Calculated properties

formula & symmetry & system & functional & volume [Å³ per atom] & experiment \\
\hline
SnPb3O6 & R-3 & under 6 GPa pressure & PET-OMat-S (machine-learned potential) & 14.3 & - \\
InGa3P3Sb & R3m & - & GFN1-xTB (tight binding) & 24.5 & - \\
Heusler InPd2Hf & - & - & r²SCAN+D3(BJ)-ATM & 17.4 & - \\
B2AsSb & R3m & +0.8% (0001) biaxial strain & PET-MAD-S 1.6 (machine-learned potential) & 16.1 & - \\
Ga4BP4Sb & R3m & - & OFR2 & 19.9 & - \\
BiNaF6 & P312 & - & GGA-PBEsol & 16.3 & BiNaF6 (R-3): volume 16.36 Å³/atom (diffraction) \\
GaIn3Se3S & Cm & under 6 GPa pressure & PBEsol+D3(BJ) & 23.4 & - \\
Zn2MgTe3 & Cmc21 & - & HSE & 30.6 & - \\
InS & R3m & - & PET-MAD-S 1.6+D3(BJ) (machine-learned potential) & 26.2 & InS (Pnnm): volume 23.29 Å³/atom (diffraction) \\
InCuMg & I4mm & - & r²SCAN & 18.0 & - \\
Cu2La6SiGeSe14 & P3 & -1.2% axial strain in the [1-100] direction & r²SCAN & 25.7 & - \\
MoBa3O6 & C2/m & -1% (010) biaxial strain & r²SCAN & 16.7 & - \\
AuLi3 & Fm-3m & - & GGA-PBEsol & 15.0 & volume 15.64 Å³/atom (diffraction) \\
Zn4Ag2Au4SrBa & C2/m & - & r²SCAN & 21.4 & - \\
MgTiN2 & R-3m & - & BLYP & 10.2 & - \\
ordered Mg0.75Zn0.25O & Pmmm & under 16 GPa pressure & r²SCAN+rVV10 & 8.6 & - \\
Zr4O & Pm-3m & - & MACE-MPA-0 (machine-learned potential) & 19.0 & - \\
PtRhIrTi & Pmmm & -3% axial strain in the [100] direction & PET-OMAD-S (machine-learned potential) & 14.0 & - \\
AlB2-type MnB2 & - & - & PET-OMat-S (machine-learned potential) & 7.5 & volume 7.92 Å³/atom (diffraction) \\
Al3CuRh2 & P4/mmm & - & HSEsol & 12.9 & - \\
SbScS2Te & Cm & - & rVV10 & 26.6 & - \\
PdPtFe2 & P4/mmm & +2.4% (001) biaxial strain & GGA-PBEsol & 13.6 & - \\
γ′-AlNi3 & - & +3.6% (110) biaxial strain & HISS & 11.6 & - \\
AlB2 & P6/mmm & +2.4% uniaxial strain along [11-20] & HSE & 8.6 & - \\
K3Fr2I2Br3 & C2/m & - & PET-MAD-S 1.6 (machine-learned potential) & 47.1 & - \\
Zr4Bi3AsSe4 & Cm & - & PET-OMAD-S (machine-learned potential) & 23.0 & - \\
Ti3RhPt2 & P4/mmm & - & WC & 14.9 & - \\
AlIn3Sn2S2 & C2 & - & r²SCAN & 29.4 & - \\
Ti2YN3 & I4/mmm & under 1.5 GPa pressure & SevenNet-0 (machine-learned potential) & 11.3 & - \\
SnIn7Ni4 & P-43m & - & MACE-MPA-0 (machine-learned potential) & 20.3 & - \\
wurtzite GaN & - & -2% (10-10) biaxial strain & TM & 11.1 & unstrained GaN (P63mc): volume 11.52 Å³/atom (diffraction) \\
Al3Ga2P4As & Imm2 & +1.2% (010) biaxial strain & r²SCAN & 21.3 & - \\